Simulation summary

compound  symmetry  method  remark  result  measured
NaInTe2  I4/mcm  optB86b-vdW  -  lattice parameter along the a axis 8.269 Å; c-axis length 7.198 Å  a = 8.33 Å
orthorhombic SnAg8Se6  -  DFT (LDA)  it relaxed far from the starting structure  lattice parameter along the a axis 7.894 Å; unit-cell edge length b 7.546 Å; c-axis length 10.712 Å  a = 11.07 Å (β', 298 K, on the paper's own axes)
CdEuGeS4  Ama2, orthorhombic  optB86b-vdW  -  lattice parameter along the a axis 10.108 Å; unit-cell edge length b 10.006 Å; c-axis length 6.462 Å  -
Th3Si2  P4/mbm, tetragonal  DFT-HSE06  -  lattice parameter along the a axis 7.863 Å; c-axis length 4.145 Å  a = 7.835, c = 4.154 Å (tetragonal)
Ag2Mo2O7  P-1  DFT-PBE  it relaxed far from the starting structure  lattice parameter along the a axis 6.067 Å; unit-cell edge length b 7.918 Å; c-axis length 7.679 Å; α 116.63 deg; ∠(a, c) 93.44 deg; angle between the a and b axes 100.42 deg  a = 6.095, b = 7.501, c = 7.681 Å (single crystal, single-crystal XRD, on the paper's own axes)
MoF5 (molybdenum pentafluoride)  C2/m, monoclinic  HSE06+D3  D3 may have made this false  lattice parameter along the a axis 9.560 Å; unit-cell edge length b 14.209 Å; c-axis length 5.147 Å; ∠(a, c) 95.53 deg  a = 9.472, b = 14.12, c = 5.086 Å (single crystal, 100 K, single-crystal XRD, on the paper's own axes)
SbSeI (antimony selenoiodide)  Pnma, orthorhombic  r2SCAN-L  -  lattice parameter along the a axis 9.033 Å; unit-cell edge length b 4.171 Å; c-axis length 10.820 Å  a = 8.708, b = 4.131, c = 10.422 Å (on the paper's own axes)
B20 cobalt monosilicide  P213, cubic  AM05  -  lattice parameter along the a axis 4.378 Å  a = 4.447 Å (FeSi type (B20), X-ray diffraction)
BaNaP3O9  P212121, orthorhombic  DFT-r2SCAN  -  lattice parameter along the a axis 5.763 Å; unit-cell edge length b 11.086 Å; c-axis length 12.312 Å  a = 5.785, b = 11.055, c = 12.278 Å (diffraction, on the paper's own axes)
Zn2CaN2  P-3m1, trigonal  PBE+D3  -  lattice parameter along the a axis 3.435 Å; c-axis length 5.961 Å  a = 3.464, c = 6.01 Å (powder X-ray diffraction)
YCrO4  I41/amd  revPBE+D3  D3 may have made this false  lattice parameter along the a axis 7.131 Å; c-axis length 6.380 Å  a = 7.089, c = 6.281 Å (zircon, 300 K, powder XRD)
Co2FeGa  Fm-3m  DFT (LDA)  -  lattice parameter along the a axis 5.571 Å  a = 5.751 Å (powder X-ray diffraction)
α-indium(I) chloride  -  revPBE  it relaxed far from the starting structure  lattice parameter along the a axis 13.662 Å  a = 12.368 Å (cubic)
2-manganese tetraphosphide  P-1, triclinic  SCAN  -  lattice parameter along the a axis 5.079 Å; unit-cell edge length b 5.795 Å; c-axis length 5.829 Å; α 107.28 deg; ∠(a, c) 115.88 deg; angle between the a and b axes 93.71 deg  a = 5.861, b = 5.104, c = 5.836 Å (diffraction, on the paper's own axes)
forsterite (Mg2SiO4)  Pnma  RPBE  -  lattice parameter along the a axis 10.460 Å; unit-cell edge length b 6.116 Å; c-axis length 4.841 Å  a = 10.201, b = 5.984, c = 4.755 Å (diffraction, on the paper's own axes)
GaPd2  Pnma, orthorhombic  rev-vdW-DF2  -  lattice parameter along the a axis 5.536 Å; unit-cell edge length b 4.076 Å; c-axis length 7.842 Å  a = 5.483, b = 4.056, c = 7.786 Å (295 K, diffraction, on the paper's own axes)
weissbergite (TlSbS2)  P-1  DFT-r2SCAN  -  lattice parameter along the a axis 6.241 Å; unit-cell edge length b 6.453 Å; α 101.19 deg; ∠(a, c) 97.36 deg; angle between the a and b axes 104.09 deg  a = 6.123, b = 6.293, c = 11.838 Å (on the paper's own axes)
LiIO3  P63  revPBE  -  lattice parameter along the a axis 5.677 Å; c-axis length 5.572 Å  a = 5.481, c = 5.171 Å (α, single crystal)
KH3Se2O6 (potassium trihydrogen selenite)  Pbcn, orthorhombic  DFT-PBE  -  lattice parameter along the a axis 16.555 Å; unit-cell edge length b 6.568 Å; c-axis length 6.575 Å  -
CaFe4Sb12  Im-3  vdW-DF-cx  -  lattice parameter along the a axis 9.095 Å  a = 9.14 Å (powder, 3 K, diffraction)
Tm2ZnS4  Pnma  DFT-r2SCAN  -  lattice parameter along the a axis 13.311 Å; unit-cell edge length b 7.748 Å; c-axis length 6.253 Å  a = 13.308, b = 7.769, c = 6.285 Å (diffraction, on the paper's own axes)
LaCoGe3  I4mm  r2SCAN0  -  lattice parameter along the a axis 4.343 Å; c-axis length 9.758 Å  a = 4.351, c = 9.872 Å (tetragonal BaNiSn3 type, 300 K, powder X-ray diffraction)
GdAg2  I4/mmm  rVV10  -  lattice parameter along the a axis 3.794 Å; c-axis length 9.425 Å  a = 3.728, c = 9.296 Å (MoSi2 type, X-ray diffraction)
Sn4Ni3  C2/m, monoclinic  DFT (LDA)  -  lattice parameter along the a axis 12.008 Å; unit-cell edge length b 3.984 Å; c-axis length 5.141 Å; ∠(a, c) 105.14 deg  a = 12.214, b = 4.06, c = 5.219 Å (diffraction, on the paper's own axes)